Ca5As4P4 (C2/m) by r2SCAN -> mean phonon frequency (Ca) 168 cm-1, mean phonon frequency (As) 150 cm-1, mean phonon frequency (P) 285 cm-1
Pb5I2F8 (R3m) by r2SCAN+rVV10 (remark: has imaginary modes; without LO-TO splitting) -> highest zone-center phonon frequency 387 cm⁻¹
SrCaSb (I4/mmm, No. 139) by HSE06 + spin-orbit coupling -> undoped carriers of each sign (300 K) 6.4e+14 per cm³, undoped carriers of each sign (600 K) 6.6e+17 per cm³, undoped carriers of each sign (900 K) 8.9e+18 per cm³
BaMgSbF (P4/nmm, No. 129) by r2SCAN+rVV10 -> mean on site force constant (Ba) 80 N/m, mean on site force constant (Mg) 77 N/m, mean on site force constant (Sb) 94 N/m, mean on site force constant (F) 52 N/m
cubic Y2O3 (Ia-3) by r2SCAN -> mean linear thermal expansion (100 K) 2.0 ppm/K, mean linear thermal expansion (200 K) 5.1 ppm/K, mean linear thermal expansion (300 K) 6.5 ppm/K, mean linear thermal expansion (400 K) 7.2 ppm/K, mean linear thermal expansion (500 K) 7.5 ppm/K, mean linear thermal expansion (700 K) 7.9 ppm/K [lab value: linear thermal expansion coefficient 8.1 10⁻⁶/K (C-type rare earth, 298 to 933 K, approximate common value for several sesquioxides)]
Sn2WO5 (P21/c) by r2SCAN+rVV10 -> rms displacement at 298 K (Sn, a) 0.107 Å, rms displacement at 298 K (Sn, b) 0.116 Å, rms displacement at 298 K (Sn, c) 0.108 Å, rms displacement at 298 K (W, a) 0.084 Å, rms displacement at 298 K (W, b) 0.098 Å, rms displacement at 298 K (W, c) 0.082 Å
α-ZnP$_2$, 300 K by r2SCAN -> lattice thermal conductivity 20 W/(m K), isotopically pure lattice thermal conductivity 20 W/(m K), lattice thermal conductivity in 100 nm grains 5.2 W/(m K), lattice thermal diffusivity 11 mm²/s, isochoric heat capacity 1.81 MJ/(m³ K), heat capacity weighted anharmonic linewidth percent of frequency 0.75 [lab value: thermal conductivity 14 W/(m K) (single crystal, 300 K)]
type-II clathrate Ge by r2SCAN -> static dielectric constant 11.6 [lab value: Ge (phase not stated): static permittivity 16 (at 3 GHz)]
LiYP$_4$O$_{12}$ (C2/c, No. 15) by r2SCAN -> rms displacement along one axis at 298 K (Li) 0.114 Å, rms displacement along one axis at 298 K (Y) 0.076 Å, rms displacement along one axis at 298 K (P) 0.075 Å, rms displacement along one axis at 298 K (O) 0.100 Å
Ti$_6$O (P-31c, No. 163), 600 K by r2SCAN (remark: metallic, and in good metals electrons carry most of the heat; by r2SCAN, their part is 7.7 W/(m K) at 300 K; the lattice part leaves out scattering by electrons, so may be too high) -> lattice thermal conductivity (a) 4.8 W/(m K), lattice thermal conductivity (b) 4.8 W/(m K), lattice thermal conductivity (c) 7.4 W/(m K)
4H-AlN, mobile electrons by r2SCAN + spin-orbit coupling -> Seebeck coefficient at 600 K (doping 1e+18 per cm³) -577 μV/K, Seebeck coefficient at 600 K (doping 1e+19 per cm³) -380 μV/K, Seebeck coefficient at 600 K (doping 1e+20 per cm³) -193 μV/K, Seebeck coefficient at 600 K (doping 1e+21 per cm³) -67 μV/K
Hg4Te3Se (Pmn21) by r2SCAN + spin-orbit coupling (remark: The undoped crystal's own electrons and holes change the coefficient by 10 μV/K or more up to 10¹⁹ per cm³ at 300 K, up to 10²⁰ at 600 K and up to 10²⁰ at 900 K, and the second set's often at heavier doping and lower temperature too. Those values, of which some even have their sign reversed, hang on the gap, and on giving electrons and holes the same relaxation time. r2SCAN usually makes a gap too narrow. HSE06 gives these bands no gap) -> undoped Seebeck coefficient (c, 300 K) -94 μV/K, undoped Seebeck coefficient (c, 600 K) -84 μV/K, undoped Seebeck coefficient (c, 900 K) -76 μV/K
Fe(SeO$_4$)F (P-1, No. 2), 300 K by r2SCAN+U -> lattice thermal conductivity 3.8 W/(m K), isotopically pure lattice thermal conductivity 3.8 W/(m K), lattice thermal conductivity in 100 nm grains 3.0 W/(m K), lattice thermal diffusivity 1.7 mm²/s, isochoric heat capacity 2.31 MJ/(m³ K), heat capacity weighted anharmonic linewidth percent of frequency 2.5
BiSeBr (Pnma, No. 62) by r2SCAN+rVV10 -> isochoric specific heat at 298 K 0.198 J/(g K)
AgMgF$_6$ (P-1, No. 2) by r2SCAN (remark: without LO-TO splitting) -> highest zone-center phonon frequency 580 cm⁻¹
ZnBeTe$_2$ (Cm, No. 8) by r2SCAN and r2SCAN+rVV10 (remark: signs depend on the cell's orientation) -> electrons' part of the Pockels coefficient (r11) -1.88 pm/V, electrons' part of the Pockels coefficient (r42) 1.59 pm/V, electrons' part of the Pockels coefficient (r23) 1.61 pm/V, electrons' part of the Pockels coefficient (r31) 1.15 pm/V, electrons' part of the Pockels coefficient (r53) 1.17 pm/V, electrons' part of the Pockels coefficient (r33) -0.94 pm/V
Ca$_2$Pt$_4$P$_3$ (I-4m2, No. 119) by PBEsol + spin-orbit coupling -> superconducting temperature at other mu star (0.10) 13 K, superconducting temperature at other mu star (0.16) 11 K
Rb$_2$GeSi$_3$O$_9$ (P6$_3$/m, No. 176), 600 K by r2SCAN -> cubic forces at classical thermal displacements percent of harmonic 20, four phonon percent of heat carrying phonons scattering 16, tunnelling percent of conductivity 30
Fe$_2$TiSi (Fm-3m, No. 225) by r2SCAN -> rms displacement along one axis at 298 K (Fe) 0.050 Å, rms displacement along one axis at 298 K (Ti) 0.051 Å, rms displacement along one axis at 298 K (Si) 0.057 Å
Cu$_3$MgScSe$_4$ (P-43m, No. 215) by r2SCAN -> highest phonon frequency 353 cm-1, highest longitudinal phonon frequency at gamma 353 cm-1, mean phonon frequency 156 cm-1, Debye temperature of the mean phonon frequency 299 K, widest phonon gap 16 cm-1, zero point energy 29.0 meV/atom
FeGaSbO$_6$ (C2/c, No. 15) by r2SCAN+U (remark: may be too low, without LO-TO splitting) -> highest phonon frequency 748 cm-1
LaMg2NbN4 (Pmn21), electrons by HSE06 + spin-orbit coupling -> Seebeck coefficient at 900 K (doping 1e+18 per cm³) -598 μV/K, Seebeck coefficient at 900 K (doping 1e+19 per cm³) -401 μV/K, Seebeck coefficient at 900 K (doping 1e+20 per cm³) -217 μV/K, Seebeck coefficient at 900 K (doping 1e+21 per cm³) -112 μV/K
ZnWO4 (P21/c), holes by HSE06 + spin-orbit coupling -> highest power factor over relaxation time (300 K) 6.4 ×10¹⁰ W/(m K² s), highest power factor over relaxation time (600 K) 21 ×10¹⁰ W/(m K² s), highest power factor over relaxation time (900 K) 37 ×10¹⁰ W/(m K² s)
Y2CF2 (P-3m1), electrons by HSE06 + spin-orbit coupling -> Seebeck coefficient at 900 K (doping 1e+18 per cm³) -681 μV/K, Seebeck coefficient at 900 K (doping 1e+19 per cm³) -483 μV/K, Seebeck coefficient at 900 K (doping 1e+20 per cm³) -288 μV/K, Seebeck coefficient at 900 K (doping 1e+21 per cm³) -120 μV/K
BeP$_2$ (P4$_1$2$_1$2, No. 92) by r2SCAN -> vibrational free energy (50 K) 73 meV/atom, vibrational free energy (100 K) 72 meV/atom, vibrational free energy (200 K) 66 meV/atom, vibrational free energy (298 K) 53 meV/atom, vibrational free energy (600 K) -21 meV/atom, vibrational free energy (1000 K) -174 meV/atom
Cs2LiVO4 (Cmc21), electrons by HSE06 + spin-orbit coupling (remark: The electrons are so heavy that they may hop rather than move in bands, which the calculation assumes) -> highest power factor over relaxation time (300 K) 7.5 ×10¹⁰ W/(m K² s), highest power factor over relaxation time (600 K) 7.9 ×10¹⁰ W/(m K² s), highest power factor over relaxation time (900 K) 6.8 ×10¹⁰ W/(m K² s)
CdPo (F-43m, No. 216), holes in the valence band by HSE06 + spin-orbit coupling -> highest power factor over relaxation time (300 K) 3.8 ×10¹⁰ W/(m K² s), highest power factor over relaxation time (600 K) 11 ×10¹⁰ W/(m K² s), highest power factor over relaxation time (900 K) 20 ×10¹⁰ W/(m K² s)
Ba2TaVO6 (I4/mmm) by r2SCAN+U -> mean on site force constant (Ba) 125 N/m, mean on site force constant (Ta) 468 N/m, mean on site force constant (V) 266 N/m, mean on site force constant (O) 181 N/m
CaAl$_2$Se$_4$ (Cccm, No. 66) by r2SCAN+rVV10 -> volume 24.9 Å³ per atom
RbCd(CO$_3$)F (P-6c2, No. 188) by r2SCAN -> formation energy -1.93 eV per atom
AuGaSe$_2$ (P4$_2$/m, No. 84), holes in the valence band by HSE06 + spin-orbit coupling -> Seebeck coefficient at 300 K (doping 1e+18 per cm³) 505 μV/K, Seebeck coefficient at 300 K (doping 1e+19 per cm³) 309 μV/K, Seebeck coefficient at 300 K (doping 1e+20 per cm³) 134 μV/K, Seebeck coefficient at 300 K (doping 1e+21 per cm³) 40 μV/K
Pb$_3$(PO$_4$)$_2$ (C2/c, No. 15) by r2SCAN -> rms displacement at 298 K (Pb, a) 0.119 Å, rms displacement at 298 K (Pb, b) 0.119 Å, rms displacement at 298 K (Pb, c) 0.129 Å, rms displacement at 298 K (P, a) 0.112 Å, rms displacement at 298 K (P, b) 0.094 Å, rms displacement at 298 K (P, c) 0.092 Å